SevenNet-l3i5 (machine-learned potential) gives TiInBr6 in R-3 an atomic volume of 30.1 A^3/atom.

DFT (PBEsol) predicts that Cs2HgTe2 in C2/m has an atomic volume of 49.3 A^3/atom.

r²SCAN+rVV10 predicts that ordered Sn0.5Ge1.5O3 in R3 has a calculated smallest direct gap of 3.570 eV.

MACE-MPA-0+D3(BJ) (machine-learned potential) gives phenanthrene (C14H10) (at 3 GPa) (remark: doubtful: it relaxed to a cell whose proportions differ from the given one's by over 8%) an atomic volume of 8.5 A^3/atom. Experimentally, C14H10 (P21) at ambient pressure has a volume of 10.09 Å³/atom (diffraction).

PBEsol+DMFT gives PtNi2Te3Se3 in R3 a largest screened d-shell local moment in the paramagnetic phase of 0.088 Bohr magnetons, a maximum instantaneous local moment of a d shell of 1.044 Bohr magnetons and a quasiparticle mass enhancement of 1.131.

DFT (PBEsol) gives Sr2TeSeV4O16 in C2/m (at 6 GPa) a me* of 1.26 m₀.

DFT (r2SCAN) gives Co4PtPd2Ni3 in P4mm (at 10 GPa) an atomic volume of 11.7 A^3/atom.

DFT (PBEsol) gives ordered Sr0.5Ca0.5B2C2 in P4/nbm an atomic volume of 11.0 A^3/atom.